{"compound": "O21 Pb4 Se6 V2", "space_group": "Fdd2", "system": "on the r2SCAN structure", "method": "B3LYP", "calculated lowest direct bandgap [eV]": 3.94}
{"compound": "forsterite (Mg2SiO4)", "system": "on the r2SCAN structure", "method": "LC-ωPBE", "calculated lowest direct bandgap [eV]": 12.38, "lab value": "band gap 8.8 eV (forsterite, olivine, approximate)"}
{"compound": "δ-NaAsSe2", "method": "r²SCAN0", "calculated lowest direct bandgap [eV]": 2.56, "lab value": "NaAsSe2 (Pc): band gap 1.75 eV (powder, optical absorption edge)"}
{"compound": "Cl2 Nb1 S2", "space_group": "C2/m", "system": "on the r2SCAN+rVV10 structure", "method": "HSE06", "remark": "it relaxed far from the starting structure", "calculated lowest direct bandgap [eV]": 2.40}
{"compound": "tetragonal CsPb2Br5", "space_group": "I4/mcm", "method": "BLYP", "calculated lowest direct bandgap [eV]": 2.98}
{"compound": "wolframite-type MgMoO4", "space_group": "P2/c", "method": "HSE06+D3", "calculated lowest direct bandgap [eV]": 4.12, "lab value": "MgMoO4 (C2/m): band gap 4.97 eV (single crystal, optical absorption edge)"}
{"compound": "monoclinic InTaO4", "method": "PBE+D3", "calculated lowest direct bandgap [eV]": 3.83}
{"compound": "orthorhombic K3SbS4", "method": "revPBE", "calculated lowest direct bandgap [eV]": 2.22}
{"compound": "chalcopyrite ZnGeP2", "space_group": "I-42d", "system": "on the r2SCAN structure", "method": "G₀W₀@r²SCAN", "calculated lowest direct bandgap [eV]": 2.10, "lab value": "smallest direct gap 2.37 eV (chalcopyrite, 298 K)"}
{"compound": "perite (PbBiO2Cl)", "method": "HSE06, corrected for spin-orbit coupling", "calculated lowest direct bandgap [eV]": 3.00, "lab value": "optical gap 2.45 eV (at an unstated temperature, by diffuse reflectance, on a powder)"}
{"compound": "α-BiTaO4", "method": "PBEsol", "calculated lowest direct bandgap [eV]": 3.06, "lab value": "BiTaO4 (P-1): band gap 2.77 eV (powder, UV-visible diffuse reflectance)"}
{"compound": "lead chlorapatite (Pb5(PO4)3Cl)", "method": "r²SCAN0", "calculated lowest direct bandgap [eV]": 5.85}
{"compound": "Cs2CuNbSe4", "space_group": "Fddd", "system": "on the r2SCAN+rVV10 structure", "method": "CAM-B3LYP", "calculated lowest direct bandgap [eV]": 5.61}
{"compound": "Br3 In1", "space_group": "C2/m", "method": "optB88-vdW", "calculated lowest direct bandgap [eV]": 2.24}
{"compound": "phenakite-type Li2BeF4", "method": "HSEsol", "calculated lowest direct bandgap [eV]": 10.06}
{"compound": "K1 Sb1", "space_group": "P21/c", "system": "on the r2SCAN+rVV10 structure", "method": "DD-RSH-CAM with spin-orbit coupling", "calculated lowest direct bandgap [eV]": 1.45, "lab value": "band gap 0.9 eV"}
{"compound": "Ag1 Rb2 S4 V1", "space_group": "Fddd", "system": "on the r2SCAN+rVV10 structure", "method": "B3LYP", "calculated lowest direct bandgap [eV]": 2.85}
{"compound": "Ga1 Gd4 S9 Sb1", "space_group": "Aea2", "system": "on the r2SCAN structure", "method": "PBE0", "calculated lowest direct bandgap [eV]": 3.86, "lab value": "band gap 2.41 eV (orthorhombic)"}
{"compound": "Ba2 Hg1 S5", "space_group": "Pnma", "method": "BEEF-vdW", "calculated lowest direct bandgap [eV]": 1.72}
{"compound": "Bi2 Ge3 O9", "space_group": "P63/m", "method": "B3LYP", "calculated lowest direct bandgap [eV]": 4.98}
{"compound": "In1 K1 Se2", "space_group": "C2/c", "method": "optB88-vdW", "calculated lowest direct bandgap [eV]": 1.37, "lab value": "In1 K1 Se2 (C2/c): optical gap 2.71 eV (at an unstated temperature, from a Tauc plot of absorption, on a film)"}
{"compound": "Cs2SnI6", "space_group": "Fm-3m", "system": "on the r2SCAN+rVV10 structure", "method": "G₀W₀@r²SCAN", "calculated lowest direct bandgap [eV]": 1.66}
{"compound": "Ca2Ge", "space_group": "Pnma", "system": "on the r2SCAN structure", "method": "PBE0", "calculated lowest direct bandgap [eV]": 1.32}
{"compound": "cristobalite-type BPO4", "space_group": "I-4", "system": "on the r2SCAN structure", "method": "CAM-B3LYP", "calculated lowest direct bandgap [eV]": 13.03}